Computed values

| Compound | Symmetry | System | Functional | Remark | Result | measured |
|---|---|---|---|---|---|---|
| tantalum digermanide (TaGe₂) | P3₂12 | neutral vacancy on the germanium sublattice (V_Ge), 27 atoms/cell | PBEsol | - | density of states within about 0.4 eV of the Fermi level 0.326 states/eV per atom | - |
| BiSbSeTe₂ | P1 | neutral vacancy on the bismuth sublattice (V_Bi) (next to 2 Se and 4 Te), 30 atoms per supercell, pure elements as reference | PET-OMat-S+D3(BJ) (machine-learned potential) | - | defect formation energy 2.01 eV | - |
| CuAu-ordered In₀.₅Ga₀.₅P | - | - | PBEsol | - | mean electron mass 0.08 electron masses | In0.5Ga0.5P (alloy, F-43m): electron mass = 0.092 m_e (film, optically detected cyclotron resonance) |
| Ag4WO4 | I4/mmm | (001) surface, 9.7 Å film | PBEsol | - | ionization potential 5.32 eV | - |
| Sr₂H₃I | P3̄m1 | (112̄0)-oriented surface, slab thickness = 4.2 Å | LDA | - | ionization potential 4.76 eV | - |
| WMoTe4 | Pmn21 | sheet, 3 layers | PBE+D3(BJ) | - | mean distance to the nearest neighbour 2.734 Å; height between the outermost atoms 17.57 Å; mean spacing of the layers 6.720 Å | - |
| MoCrAl | I4mm | neutral interstitial carbon (Cᵢ), 27 atoms per supercell, pure elements as reference | RPBE | doubtful: it includes the strain energy of another functional's geometry | defect formation energy 0.21 eV | - |
| Cd₂AsBr | P3m1 | (112̄0)-oriented surface, slab thickness = 6.7 Å | PBEsol+D3(BJ) | - | electron affinity 4.19 eV | - |
| zinc-blende tantalum carbide | - | (110)-oriented surface, slab thickness = 10.2 Å | r2SCAN | - | surface energy 2.40 J/m² | TaC (phase not stated): mean surface energy = 1.29 J/m² (1373 K) |
| Cd₃SSe₂ | P3̄m1 | - | PET-MAD-S 1.6 (machine-learned potential) | - | volume 22.0 Å³ per atom | - |
| TiCoSi₄ | Amm2 | (010)-oriented surface, slab thickness = 6.9 Å | MACE-MPA-0 (machine-learned potential) | - | surface energy 1.34 J/m² | - |
| RuPd₂NiGe₂ | P4̄m2 | (001)-oriented surface, slab thickness = 19.2 Å | LDA | doubtful: it includes the strain energy of another functional's geometry | surface energy 1.51 J/m² | - |
| Fe₃Co₂Ni | P4/mmm | (110)-oriented surface, slab thickness = 4.1 Å | PBEsol | - | density of states within about 0.2 eV of the Fermi level 0.706 states/eV per atom; largest spin moment on one atom 2.946 μB | - |
| TiWN | P3m1 | (11-20) surface, 4.5 Å film | LDA | doubtful: it includes the strain energy of another functional's geometry | surface energy 3.22 J/m² | - |
| BaAgBi | P6₃/mmc | (112̄0)-oriented surface, slab thickness = 9.8 Å | PBEsol | - | electron affinity 3.20 eV | - |
| ordered InAs₀.₇₅P₀.₂₅ | P4̄3m | - | r2SCAN | - | bulk modulus 60 GPa | - |
| In₄TeSeS₂ | Cm | freestanding sheet, 1 layer thick | LDA | doubtful | ionization potential 6.04 eV | - |
| CrSeTe | P3m1 | freestanding sheet, layer count 3 | vdW-DF-cx | doubtful | work function 5.16 eV | - |
| TaW | - | (100)-cut slab, approx. thickness 10 Å, Nb instead of the outermost Ta | PBEsol | - | mean distance to the nearest neighbour 2.694 Å; height between the outermost atoms 7.940 Å; distance from a replaced site to the nearest atom of the rest of the film 2.725 Å | - |
| 2H-SnS2 | P-3m1 | sheet, 4 layers | revPBE+D3(BJ) | - | electron affinity 5.22 eV | SnS2 (P-3m1): electron affinity = 4.2 eV |
| PbZrS₂F₂ | P4mm | freestanding sheet, 1 layer thick | PBE+D3(BJ) | doubtful | ionization potential 6.76 eV | - |
| tetragonal gamma-lithium aluminate | - | (001)-oriented surface, slab thickness = 4.7 Å | LAK | - | ionization potential 6.43 eV | - |
| CdHgZnTe3 | Imm2 | (100) surface, 4.5 Å film | PBEsol | - | electron affinity 3.58 eV | - |
| Nb₄N₅ | I4/m | - | PBE | - | volume 11.5 Å³ per atom | volume = 11.28 Å³/atom (diffraction) |